With rev-vdW-DF2, we obtain for ordered SnPbSe0.5Te1.5 (Pm) a direction-averaged hole mass mh (harmonic mean) of 0.210 m₀.
With DFT-r2SCAN, we obtain for LiCr3O8 (Pnnm) (spins alternating (001) planes) a magnetic moment of 0.00 Bohr magnetons per atom.
Calculations on SnGe7C4 (P3m1) with DFT-PBEsol yield a volume per atom of 15.9 Å³/atom.
Calculations on InAl2Sb3 (P1) with DFT-r2SCAN yield a direction-averaged hole mass mh (harmonic mean) of 0.154 m₀.
With DFT (LDA), we obtain for a 2D slab of ordered MoTe1.5S0.5 (in-plane εxx = εyy = +4.8%) (remark: doubtful) an ionization potential (IP) of 4.95 eV.
Calculations on Li2AgBi (F-43m) with DFT-r2SCAN yield a DOS near EF (about ±0.2 eV) of 0.020 states/eV per atom.
With DFT-r2SCAN, we obtain for SrCaHfRuO6 (F-43m) a calculated energy band gap of 0.00 eV.
With DFT-HSE06, we obtain for Ge3HfNb2O9 (P4mm) a calculated energy band gap of 0.00 eV.
Calculations on Ta4MoS8 (P-3m1) with DFT (LDA) yield a DOS near EF (about ±0.4 eV) of 0.492 states/eV per atom.
With WC, we obtain for WVGeSi3 (Cm) a calculated energy band gap of 0.00 eV.
Calculations on Zr2GeSiO8 (Cmm2) with DFT-r2SCAN (remark: doubtful: it includes the strain energy of another functional's geometry) yield an E_form of -2.92 eV atom⁻¹.
Calculations on double perovskite Cs2AgInF6 (Fm-3m) (under uniaxial strain of -1.5% in the [001] direction) with GLLB-SC yield a me* of 0.50 m₀.
With DFT-PBE, we obtain for Hf3VO8 (Amm2) (same cell size and shape as Hf3SnO8) a magnetic moment of 0.08 Bohr magnetons per atom.
With EAM (force field), we obtain for TiW (Cmmm) (+1% biaxial strain in the (010) plane) (remark: without LO-TO splitting) a top zone-centre optical mode of 272 cm⁻¹.
Calculations on a sheet of BiInBr6 (+4.8% biaxial strain in its plane) with DFT-PBE yield an EA of 4.27 eV.
Calculations on Zn2TiSiO6 (P4/mmm) with rigid-ion Morse (force field) yield a Voigt–Reuss–Hill shear modulus of 102.3 GPa, a VRH Young's modulus of 260.0 GPa, an elastic stiffness coefficient c11 of 353.3 GPa, an elastic stiffness coefficient c12 of 81.30 GPa, an elastic stiffness coefficient c13 of 136.9 GPa and an elastic stiffness coefficient c33 of 280.2 GPa.
With PBE+U, we obtain for KAgMnO2 (Ama2) a volume per atom of 16.9 Å³/atom.
As measured, ZrSiO4 (phase not stated) has a formation enthalpy of -2022.1 kJ/mol (298 K). Calculations on ZrSiO4 (P-3m1) with SevenNet-l3i5 (machine-learned potential) yield an E_form of -2.80 eV atom⁻¹.
Calculations on ordered Ta1.5Nb1.5RuC2 (P-3m1) (under uniaxial strain of +1% in the [1-100] direction) with DFT-PBE yield a lattice constant a of 3.149 Å, a lattice constant c of 18.53 Å, a crystallographic density Dx of 11.25 g cm⁻³, a mean nearest-neighbour distance of 2.279 Å, a distance from ruthenium to the closest atom in its first coordination shell of 2.748 Å and a distance from Ru to its farthest first-shell neighbor of 3.149 Å.
Calculations on BaSrCoNiO5 (Pmmm) ((100) plane strained biaxially by -4.5%) with DFT-PBE yield a DOS near EF (about ±0.2 eV) of 0.692 states/eV per atom, a degree of spin polarisation around EF of -71.13 %, a max. atomic spin moment ms of 2.103 μB, a strain energy Es of 33.33 meV atom⁻¹ and a mean in-plane stress (negative in compression) of -9.028 GPa.
When unstrained TiO2 (P42/mnm) is measured, the volume is 10.41 Å³/atom (diffraction). Calculations on rutile TiO2 (P42/mnm) (-1.5% uniaxial strain along [001]) with GFN1-xTB (tight binding) yield a volume per atom of 9.2 Å³/atom.
Calculations on SrNbAsO6 (P312) with MACE-MPA-0 (machine-learned potential) yield a volume per atom of 14.1 Å³/atom.
Calculations on Ag2NiPtO4 (Pc) with DFT-r2SCAN yield a max. atomic spin moment ms of 1.570 μB.
With PET-OMAD-S (machine-learned potential), we obtain for ZrTiO4 (P-4m2) (at 2 GPa) a volume per atom of 10.3 Å³/atom.